{"compound": "rhombohedral RbKSi2H6", "space_group": "R-3m, No. 166", "method": "an estimate of the light of Eu²⁺ (r²SCAN+U ΔSCF, scaled to measurement, and a learned potential's force constants for a structure that it relaxed and DFT didn't)", "estimated photon energy of the 5d–4f luminescence of divalent europium [eV]": 2.12}
{"compound": "monoclinic Sr3PO4N", "space_group": "Cc, No. 9", "method": "an estimate of Eu²⁺'s light (r²SCAN+U ΔSCF and a learned potential's force constants, scaled to measurement)", "estimated photon energy of the 5d–4f luminescence of divalent europium [eV]": 2.04}
{"compound": "rock-salt KBr", "space_group": "Fm-3m", "method": "an estimate of Eu²⁺'s light (r²SCAN+U ΔSCF and a learned potential's force constants, scaled to measurement)", "estimated photon energy of the 5d–4f luminescence of divalent europium [eV]": 2.92}